HfTiIr4Ga2 (Cmmm) by DFT (PBEsol) -> DOS near EF (about ±0.4 eV) 0.264 states/eV per atom, Hill shear modulus 104.7 GPa, Hill-averaged Young's modulus 275.0 GPa, highest phonon frequency at q = 0 for the cell used in the calculation 285.0 cm⁻¹, ΔE_mix vs. I4/mmm TiIr2Ga and I4/mmm HfIr2Ga 8.882 meV/atom, ν_VRH 0.314
AgCuHgSiSe4 (I-4), Bi substituting for Hg, 1 in 4 by DFT (r2SCAN) -> energy of substitution 0.79 eV
YTiO3 (R3c) by MS1 -> DOS near EF (about ±0.4 eV) 0.119 states/eV per atom, spin polarization near the Fermi level 98.76 %, highest spin moment of any atom 0.849 μB, ΔE_mix vs. R-3c Ti2O3 and R-3c Y2O3 2.503 meV/atom; vs experiment: YTiO3 (Pnma): ordered moment = 0.753 μB (for Ti, the component along the 7.6 Å axis, at 2 K, by neutron diffraction, on a powder)
Ti3Pt (Pm-3n), Pb substituting for Ti, 1 in 24 by AM05 -> DOS near EF (about ±0.4 eV) 1.182 states/eV per atom